Simulation summary

CdZnGeO4 (Imma) by MACE-MPA-0 (machine-learned potential) (remark: without LO-TO splitting) => top optical phonon 652 cm-1
ordered Ge0.75Si0.25 (Cm) by HSE06@PBE => calculated smallest direct gap 0.861 eV
CSi2 (C2/m) by LDA => density of states at the Fermi level 0.194 states/eV per atom
La2ZnGe3Si3 (Amm2) by PBEsol => density of states within about 0.2 eV of the Fermi level 0.292 states/eV per atom
indium monobismuthide (P4/nmm) by PBE+D3(BJ) => volume 29.5 Å³/atom; vs measured: volume 29.88 Å³/atom (diffraction)
dolomite (CaMgC2O6) by B3LYP => calculated band gap 7.42 eV
SnMoS2Se2 (R3m) by PBE+D3(BJ) => energy of formation -0.39 eV/atom
Mg2Cd2SeTe3 (Fmm2) by PBEsol => static permittivity 9.5
Zn2SSe (Pmn21) by revPBE => volume 23.1 Å³/atom
VFe3N (P4/mmm) by MACE-MPA-0 (machine-learned potential) => volume 10.9 Å³/atom
Zn6S2Se3Te (Cm) by PBEsol => shortest distance from S to its first shell of neighbours 2.322 Å, longest distance from S to its first shell of neighbours 2.362 Å
PbSrTa2O6 (P4/mmm), +1.5% biaxial strain in the (110) plane, other dimensions held by r2SCAN => density of states within about 0.2 eV of the Fermi level 0.376 states/eV per atom, mean in-plane stress, positive in tension 6.164 GPa
PbHgTe2 (R-3m) by WC => density of states within about 0.2 eV of the Fermi level 0.355 states/eV per atom, mean Fermi velocity 6.444 10⁵ m/s
L12 Fe3Ga by revTPSS => net moment 1.75 μB/atom
YAlBN3 (P3m1) by PBEsol => mean electron mass 0.27 m_e
cubic sodium tantalum oxide (Pm-3m) by LDA+SOC => mean electron mass 0.38 m_e
Pb2ZrSnO6 (P4/mmm) by PBE => calculated smallest direct gap 2.390 eV
anatase titania (I41/amd), +2% biaxial strain in the (001) plane by PBEsol (remark: without LO-TO splitting) => top optical phonon 573 cm-1; vs measured: unstrained TiO2 (anatase, I41/amd): highest zone-centre phonon 639 cm⁻¹ (powder, Raman)
ordered NiGe0.25Si0.75 (Pm), +3% biaxial strain in the (001) plane, other dimensions held by PET-OMat-S (machine-learned potential) => energy relative to the unstrained cell 23.38 meV/atom, mean in-plane stress, positive in tension 9.269 GPa
Sc3TiAl2O9 (P4/mmm) by r2SCAN (remark: doubtful: it includes the strain energy of another functional's geometry) => energy of formation -3.15 eV/atom
NbTi2TaSi4 (Pmmm), at 16 GPa by r2SCAN => density of states within about 0.2 eV of the Fermi level 0.462 states/eV per atom
TaTi2CN2 (P3m1) by PBE => energy of formation -0.96 eV/atom
CsCl-type RhMn by MACE-MPA-0 (machine-learned potential) => volume 14.2 Å³/atom; vs measured: volume 14.20 Å³/atom (diffraction)
rutile-type ruthenium oxide by PBE => volume 10.6 Å³/atom; vs measured: volume 10.46 Å³/atom (diffraction)
ordered In0.8Ga0.2Sb (Cm) by PET-OMat-S (machine-learned potential) => volume 35.2 Å³/atom
SrCaNCl (R3m), +2.4% biaxial strain in the (0001) plane by PBE => energy relative to the unstrained cell 9.121 meV/atom, mean in-plane stress, positive in tension 2.759 GPa
NbMoS4 (P-3m1), -1.6% biaxial strain in the (0001) plane by r²SCAN+D3(BJ) => energy relative to the unstrained cell 8.651 meV/atom, mean in-plane stress, positive in tension -4.575 GPa
LiIrAl2 (Fm-3m) by r2SCAN => lowest optical phonon at the zone centre (negative if imaginary) 208.5 cm⁻¹
NbW2MoSi8 (P2/m), +0.5% biaxial strain in the (010) plane by LDA => longest distance from Mo to its first shell of neighbours 2.638 Å, strain normal to the (010) plane -0.369 %
cubic perovskite lanthanum aluminum oxide by WC (remark: doubtful: it includes the strain energy of another functional's geometry) => energy of formation -3.39 eV/atom; vs measured: La2Al2O6 (R-3c): formation enthalpy -3588 kJ/mol, or -3.7185 eV/atom (298 K)
AgAlSSe (Cc), +0.75% biaxial strain in the (010) plane by PBE => mean electron mass 0.17 m_e
GePSe3 (P21/c) by GLLB-SC => hole mass (harmonic mean over directions) 1.186 m_e